First-principles data

Formula	Space group	System	Functional	Remark	Result	observed
NaZnHCl₂	No. 47	at 5 GPa	MACE-MPA-0 (machine-learned potential)	-	average volume per atom 16.0 Å3/atom	-
AlBP₂	-	2D sheet	PBEsol+SOC	-	ionisation energy 5.31 eV	-
Nb₃Ni₃SnGeSi₂	No. 6	-	r²SCAN	-	mass per unit volume 7.464 g cm⁻³; average nearest-neighbor distance ⟨dNN⟩ 2.392 Å; a 6.227 Å; b lattice parameter 3.616 Å; cell parameter along the c axis 6.940 Å; conventional unit-cell parameter β 90.84 deg	-
MnFe3	P2/m	-	GGA-PBE	-	total magnetic moment per atom 1.83 Bohr magnetons per atom	-
LaFe₄P₁₂	No. 204	-	GGA-PBE	-	average volume per atom 14.1 Å3/atom	volume 14.13 Å³/atom (diffraction)
BaPbNb₂O₆	No. 123	-	GGA-PBE	doubtful: it includes the strain energy of another functional's geometry	enthalpy of formation -2.38 eV/atom	-
KCo₄F₁₃	No. 82	-	PBE+U	-	total magnetic moment per atom 0.00 Bohr magnetons per atom	-
FeTaSe₄	-	2D sheet, uniaxial Δa/a0 = +1.2%, with a the shortest lattice vector	GGA-PBE	-	a 3.465 Å; b lattice parameter 5.643 Å; average nearest-neighbor distance ⟨dNN⟩ 2.457 Å; separation of the outermost nuclei along the surface normal 3.348 Å; minimum first-shell coordination distance d_min of Fe 2.430 Å; longest Fe–neighbour distance in the first coordination sphere 2.448 Å	-
ordered Ta₀.₅Nb₀.₅Sb	No. 44	-	PET-OMat-S (machine-learned potential)	-	arithmetic mean of the Voigt and Reuss shear moduli 60.46 GPa; isotropic Young's modulus in the Voigt–Reuss–Hill (VRH) scheme 157.2 GPa; Poisson's ratio (Hill) 0.299; isotropic aggregate VP 4.604 km/s; transverse acoustic velocity vT in polycrystalline form 2.463 km/s; Debye temperature from elastic constants 294.3 K	-
Sc₆HgAlC₂	No. 123	-	LDA	-	theoretical bandgap 0.00 eV	-
Ga4TeSe3	P3m1	-1% biaxial strain in the (0001) plane	PBE+D3(BJ)	-	strain-induced change in total energy 1.695 meV/atom; average of the two in-plane principal stresses (tension taken as positive) -1.069 GPa	-
ringwoodite (dimagnesium silicate)	-	+2% uniaxial deformation along [001]	rigid-ion Morse (force field)	-	average volume per atom 9.8 Å3/atom	unstrained Mg2SiO4 (Fd-3m): volume 9.36 Å³/atom (diffraction)
Ruddlesden–Popper dipotassium nickel tetrafluoride	-	-	MACE-MPA-0 (machine-learned potential)	not the ground state	average volume per atom 15.8 Å3/atom	volume 15.06 Å³/atom (diffraction)
ordered Sn₀.₅Ge₀.₅Se	-	2D sheet, +3.6% equibiaxial in-plane strain	rev-vdW-DF2	doubtful	me* 0.28 m_e	-
zircon-type scandium(III) phosphate	-	uniaxially strained by +1.5% along [110], zero transverse strain	GGA-PBEsol	without LO-TO splitting	highest optical phonon frequency at Γ 1043 cm⁻¹	-
ordered Hg₀.₅Zn₀.₅Se	No. 156	-	SevenNet-l3i5 (machine-learned potential)	without LO-TO splitting	highest optical phonon frequency at Γ 186 cm⁻¹	-
monoclinic nickel diphosphide	-	(100) in-plane biaxial strain of +0.8%	LDA	doubtful: the k-points may have missed a band edge, or a crossing of bands	directional harmonic mean hole mass ⟨1/mh*⟩⁻¹ 0.251 m_e	-
W3Mo2	C2/m	-0.8% biaxial strain in the (001) plane	r²SCAN	-	average volume per atom 15.7 Å3/atom	-
LuGa2AlS6	R3	-	optB88-vdW	-	average volume per atom 20.4 Å3/atom	-
Fe7Co4Ni3	P4/mmm	+2% uniaxial strain along [001]	GGA-PBE	-	a 2.670 Å; cell parameter along the c axis 22.60 Å; mass per unit volume 8.273 g cm⁻³; average nearest-neighbor distance ⟨dNN⟩ 2.476 Å; minimum first-shell coordination distance d_min of Co 2.439 Å; longest Co–neighbour distance in the first coordination sphere 3.139 Å	-
ordered Cd₀.₂₅Mg₀.₂₅Hg₀.₅S₀.₂₅Te₀.₇₅	No. 38	-	SCAN	doubtful: so small a gap may close between the k-points	theoretical bandgap 0.07 eV	-
CoV₂	No. 225	-	RPBE	-	enthalpy of formation 0.40 eV/atom	-
alpha-Ti	P63/mmc	+1.5% uniaxial strain along [1-100]	GGA-PBE	-	strain averaged over the two transverse directions -0.473 %	-
cupric selenide (CuSe)	No. 129	+0.8% uniaxial deformation along [110]	PBE+D3(BJ)	-	a 3.719 Å; cell parameter along the c axis 5.226 Å; mass per unit volume 6.550 g cm⁻³; average nearest-neighbor distance ⟨dNN⟩ 2.426 Å; minimum first-shell coordination distance d_min of Cu 2.426 Å; longest Cu–neighbour distance in the first coordination sphere 2.644 Å	unstrained CuSe (klockmannite, P63/mmc): density 6.122 g/cm³ (298 K, X-ray density)